Calculated properties

When tetragonal V2Sb [I4/mmm] is calculated with GGA-PBEsol, the enthalpy of formation is -0.1 eV per atom.
When rhombohedral Ti2NbMo2 [R-3m] is calculated with r²SCAN, the enthalpy of formation is -0.1 eV per atom.
We ran r²SCAN on tetragonal SrMgAg5 [I-4m2] and found that its enthalpy of formation is -0.2 eV per atom.
When rhombohedral Sc2Ta2C3 [R-3m] is calculated with r²SCAN, the enthalpy of formation is -0.8 eV per atom.
We ran HSE on cation-ordered wurtzite Zn3WN4 and found that its enthalpy of formation is -0.3 eV per atom.
When trigonal MnCo6Al5 [P-3m1] is calculated with r²SCAN, the enthalpy of formation is -0.5 eV per atom.
We ran r²SCAN on orthorhombic Zn4Si2O7(OH)2·H2O [Imm2] and found that its enthalpy of formation is -1.9 eV per atom. In the lab, it shows a formation enthalpy of -3865 kJ/mol for Zn4Si2H4O10 (298.15 K, melt solution calorimetry).
We ran r²SCAN+U on LiMo2O4 [Imma] and found that its enthalpy of formation is -2.0 eV per atom.